W₃NbS₄Se₄ in Pm, #6 by GFN1-xTB (tight binding) -> lowest q = 0 optical phonon frequency ν_opt (minus sign if imaginary) 19.37 cm⁻¹
Ni₂ThH₂ in P6/mmm, #191 by r²SCAN -> lattice parameter a 4.319 Å, c lattice constant 3.499 Å, D_calc 10.33 g cm⁻³, average distance from each atom to its closest neighbor 1.898 Å; vs lab value: a = 3.87, c = 3.951 Å (diffraction)
BaLaSn2O6 in R32 by SevenNet-l3i5 (machine-learned potential) -> ΔHf -2.23 eV atom⁻¹
AlIr₂Ti in P4/mmm, #123 by GGA-PBE -> calculated energy gap 0.00 eV
Re₂Sn₂SeTe₇ in P3m1, #156 by rVV10 (remark: doubtful) -> largest single-site spin moment (m_max) 0.266 μB
GeSn3O4 in P4mm by rVV10 -> direction-averaged hole mass mh (harmonic mean) 1.679 m0
GaMg₆LiO₈ in P4/mmm, #123, +1% uniaxial strain parallel to [110] by MS2 -> direction-averaged hole mass mh (harmonic mean) 1.423 m0
Al₂TiLi₃O₆ in C2/m, #12 by PET-OMat-S (machine-learned potential) (remark: without LO-TO splitting) -> top zone-centre optical mode 639 cm⁻¹
SnTiHfSiO₈ in I4̄m2, #119, external pressure of 12 GPa by GGA-PBEsol -> V/N 10.8 Å³/atom
B₄N₃P in P6̄m2, #187 by MACE-MPA-0+D3(BJ) (machine-learned potential) -> elastic modulus C44 5.90 GPa
Al₂PAs in P4̄m2, #115, +1% uniaxial strain parallel to [110] by GGA-PBEsol -> elastic strain energy 0.511 meV/atom, uniaxial stress (tension positive) 0.791 GPa
CuGaW2O8 in P2 by mBJ (remark: doubtful) -> effective mass of electrons 2.26 m0